{"compound": "Ti6Ge2Pt", "space_group": "P-62m, No. 189", "system": "lattice fixed to that of Ti6Ge2Si", "method": "PBEsol", "second-order elastic constant C33 [GPa]": 163.1, "second-order elastic constant C44 [GPa]": 89.61, "VRH Poisson's ratio": 0.337, "vL (polycrystal) [km/s]": 5.724, "polycrystalline transverse sound velocity [km/s]": 2.841, "Debye characteristic temperature from elastic data [K]": 379.2}
{"compound": "CaCuZnGe2", "space_group": "I-4m2, No. 119", "method": "PBEsol", "density of states N(E) averaged over approximately EF ± 0.2 eV [states/eV per atom]": 0.195, "shear modulus (VRH average) [GPa]": 46.26, "Hill-averaged Young's modulus [GPa]": 116.0, "second-order elastic constant C11 [GPa]": 151.7, "second-order elastic constant C12 [GPa]": 29.51, "second-order elastic constant C13 [GPa]": 46.48}
{"compound": "C26H10N4", "space_group": "P-1, No. 2", "system": "at 4 gigapascals", "method": "PET-OMat-S+D3(BJ) (machine-learned potential)", "volume [Å³ per atom]": 9.0, "measured": "C26H10N4 (P-1) at ambient pressure: volume 12.45 Å³/atom (100 K, diffraction)"}
{"compound": "SbH3", "space_group": "Ama2, No. 40", "method": "CHGNet 0.3.0+D3(BJ) (machine-learned potential)", "volume [Å³ per atom]": 11.1}
{"compound": "NaLiSc2S4", "space_group": "P3m1, No. 156", "method": "HSE06", "volume [Å³ per atom]": 19.2}
{"compound": "BaSrNiVO6", "space_group": "F-43m, No. 216", "method": "AM05", "density of states N(E) averaged over approximately EF ± 0.2 eV [states/eV per atom]": 0.206, "spin polarization P close to the Fermi level [%]": 43.70, "maximum spin magnetic moment on a single atom [Bohr magnetons]": 0.693}
{"compound": "MgV5O12", "space_group": "C2, No. 5", "system": "uniaxially strained by -2% along [100]", "method": "HSE12s", "maximum spin magnetic moment on a single atom [Bohr magnetons]": 2.290, "energy difference ΔE with respect to the unstrained lattice [meV per atom]": 1.558, "uniaxial normal stress (compression negative) [GPa]": -1.872}
{"compound": "MnGeTe3", "space_group": "R-3, No. 148", "system": "alternating spin-up and spin-down (0001) planes", "method": "r2SCAN+rVV10", "calculated band gap [eV]": 0.00}
{"compound": "Ta3MoN2", "space_group": "P3m1", "method": "r²SCAN", "cell parameter a [Å]": 3.070, "lattice parameter c [Å]": 9.624, "density ρ [g/cm³]": 14.10, "mean nearest-neighbour (NN) spacing [Å]": 2.157, "minimum first-shell distance around Mo [Å]": 2.139, "maximum distance from Mo to its first-shell neighbors [Å]": 2.139}
{"compound": "InBiSe2", "space_group": "R3m, No. 160", "system": "uniaxially strained by +0.5% along [1-100]", "method": "rVV10", "volume [Å³ per atom]": 30.7}
{"compound": "Ga4Al2N5P", "space_group": "Cm", "method": "PBEsol", "reflectance (589 nm) [%]": 22.39, "refractive index at 589 nm": 2.788, "extinction coefficient at 589 nm": 0.143, "refractive index at 193 nm": 2.666, "extinction coefficient at 193 nm": 1.986}
{"compound": "Na2VS2F", "space_group": "C2/m, No. 12", "system": "+3.38% [010]/[100] shear strain", "method": "PBEsol", "mean nearest-neighbour (NN) spacing [Å]": 2.353, "minimum first-shell distance around V [Å]": 2.384, "maximum distance from V to its first-shell neighbors [Å]": 2.410}
{"compound": "C6H6N2O2", "space_group": "Pna21", "system": "at 2 GPa", "method": "rVV10", "calculated minimum direct energy gap [eV]": 2.492}
{"compound": "Na4GaCl5", "space_group": "C2/m, No. 12", "system": "+2% (001) biaxial strain", "method": "HSE06", "volume [Å³ per atom]": 24.4}
{"compound": "Y5O7", "space_group": "C2/m, No. 12", "system": "uniaxially strained by +3% along [010]", "method": "PET-OMat-S (machine-learned potential)", "volume [Å³ per atom]": 14.0}
{"compound": "YAl2Ga6", "space_group": "P6/mmm, No. 191", "method": "PBEsol", "heat of formation [eV per atom]": -0.14}
{"compound": "antifluorite Be2C", "method": "PET-MAD-S 1.6 (machine-learned potential)", "volume [Å³ per atom]": 6.7, "measured": "volume 6.77 Å³/atom (diffraction)"}
{"compound": "SiO2", "space_group": "Cc", "system": "+1.5% biaxial strain in the (001) plane", "method": "SCAN+rVV10", "average electron effective mass [m₀]": 0.58, "measured": "SiO2 (amorphous): electron mass 0.5 m_e (film, tunnelling effective mass, thermally grown thin oxide, Fowler-Nordheim tunnelling)"}
{"compound": "Zr2MoGa2", "space_group": "P4/mbm, No. 127", "method": "mBEEF", "density of states N(E) averaged over approximately EF ± 0.2 eV [states/eV per atom]": 0.601}
{"compound": "Au2AgSn4", "space_group": "R-3m, No. 166", "method": "HSE03+SOC", "calculated band gap [eV]": 0.00}
{"compound": "Ba2NiWO6", "space_group": "Fm-3m, No. 225", "method": "LDA+U", "magnetic moment [μB per atom]": 0.20}
{"compound": "CsCuF6", "space_group": "R-3", "system": "+1.5% biaxial strain in the (10-10) plane, other dimensions held", "method": "PBEsol", "energy difference ΔE with respect to the unstrained lattice [meV per atom]": -0.309, "mean in-plane normal stress in the tension-positive convention [GPa]": 0.460}
{"compound": "RbAlS2", "space_group": "P4_2/m, No. 84", "method": "PET-OMat-S+D3(BJ) (machine-learned potential)", "bulk modulus [GPa]": 11}
{"compound": "Sr2Bi2O7", "space_group": "Imma, No. 74", "method": "SevenNet-0 (machine-learned potential)", "remark": "without LO-TO splitting", "maximum zone-center phonon frequency (no LO-TO splitting) [1/cm]": 658}